DFT results

formula & symmetry & case & theory & remark & result & lab value \\
\hline
ε-Ag3Sn & Pmmn & -0.8% biaxial strain in the (001) plane & GGA-PBEsol & - & cell length a 4.749 angstrom; unit-cell parameter b 5.883 angstrom; c 5.164 angstrom; D$_{calc}$ 10.18 g/cm³; mean NN distance 2.915 angstrom; min. Ag–1NN distance 2.908 angstrom & Ag3Sn (Pmmn): a = 4.78, b = 5.968, c = 5.184 Å (diffraction, on the paper's own axes); unstrained Ag3Sn (Cu3Ti type (oP8), Pmmn): density 9.93 g/cm³ \\
intermetallic La$_2$PtAu & Amm2 & [010]–[100] shear strain: +1.2% & GGA-PBEsol & - & calculated E$_{gap}$ 0.00 eV & - \\
RbCd$_2$AsTe & I$\bar{4}$m2 & - & PET-OMAD-S (machine-learned potential) & without LO-TO splitting & highest-frequency Γ mode without LO–TO splitting 188 cm-1 & - \\
VSnSSe$_3$ & Pm & in the unit cell of VPtSSe$_3$ & GGA-PBE & - & calculated E$_{gap}$ 0.00 eV & - \\
KTiOSe & Pmm2 & - & LAK & doubtful: it includes the strain energy of another functional's geometry & E$_f$ -1.82 eV per atom & - \\
Au2Al & P63/mmc & - & r2SCAN meta-GGA & - & D$_{calc}$ 14.07 g/cm³; mean NN distance 2.676 angstrom; cell length a 4.516 angstrom; c 5.627 angstrom; Au-site bond length averaged over the 14 nearest neighbours 2.997 angstrom & - \\
ordered Mn$_3$Sn$_{0.5}$Ge$_{0.5}$C & P4/mmm & ε$_{biax}$ = -1.5% in the (001) plane & GGA-PBE & - & magnetization M 0.61 μB/atom & unstrained Mn3Sn0.5Ge0.5C (alloy, Pm-3m): saturation moment per atom 0.144 μB (1.8 K, isothermal magnetization M(H)) \\
AlS (aluminum sulfide) & P6$_3$mc & in the unit cell of GaS & r²SCAN+D3(BJ)-ATM & - & ε(0) 7.3 & - \\
Heusler MgNi$_2$In & Fm$\bar{3}$m & ε$_{biax}$ = +1.5% in the (001) plane & GGA-PBEsol & doubtful: it includes the strain energy of another functional's geometry & E(ε) − E(0) 4.311 meV per atom & - \\
TiWN$_2$ (titanium tungsten nitride) & P$\bar{6}$m2 & - & GGA-PBE & - & E$_f$ -1.01 eV per atom & - \\
ScMnWO$_6$ (scandium manganese tungsten oxide) & C2/c & - & r2SCAN meta-GGA & - & largest local magnetic moment (spin contribution) 3.710 Bohr magnetons & - \\
Co$_4$FeSbO$_8$ & C2/m & - & r2SCAN meta-GGA & - & calculated lowest unoccupied minus highest occupied band energy on the Brillouin-zone sampling grid (can exceed the band gap, 0 if smaller than 0.1 eV) 0.28 eV & - \\
Ge6Si5C & P3m1 & at 10 GPa & GGA-PBEsol & - & volume change -9.149 % & - \\
Ba2Sb2O5 & P21/c & - & r2SCAN meta-GGA & doubtful & hole conductivity effective mass (directional harmonic mean) 1.236 m0 & - \\
Li2SnWO6 & P4/m & at 2.5 GPa & PET-OMAD-S (machine-learned potential) & - & average volume per atom 11.1 Å³ per atom & - \\
Y2MoN2O2 & P-6m2 & at 2.5 GPa & r2SCAN meta-GGA & - & magnetization M 0.16 μB/atom & - \\
Ir3NiSi4 & R3 & - & LAK & - & electronic DOS in a window of about ±0.2 eV centered on the Fermi energy 0.265 states/eV per atom & - \\
InGaPSb & Pmm2 & on the lattice of InGaAsSb & GGA-PBEsol & - & lowest zone-center optical phonon frequency (negative if imaginary) 60.47 cm-1 & - \\
intermetallic NiPd$_2$Zn & P4/mmm & - & r2SCAN meta-GGA & - & average volume per atom 13.4 Å³ per atom & - \\
Al$_5$N$_2$P$_2$As & Cm & - & MACE-MPA-0 (machine-learned potential) & - & average volume per atom 16.3 Å³ per atom & - \\
SnGe$_4$Si$_7$ & Cm & uniaxial ε_[010] = +2.25%, ε$_⊥$ = 0 & DFT-LDA & - & calculated E$_{gap}$ 0.35 eV & - \\
YInV$_2$O$_8$ (yttrium indium vanadium oxide) & I$\bar{4}$ & - & r2SCAN meta-GGA & doubtful: it includes the strain energy of another functional's geometry & E$_f$ -2.76 eV per atom & - \\
ordered Hf$_{0.25}$Ti$_{0.75}$O$_2$ & Cmmm & - & GGA-PBE & - & average volume per atom 11.2 Å³ per atom & - \\
hexagonal CdSe & - & ε$_{biax}$ = +0.75% in the (0001) plane & GGA-PBEsol & - & E(ε) − E(0) 0.707 meV per atom; ⟨σ$_∥$⟩ (tension positive) 0.625 GPa & - \\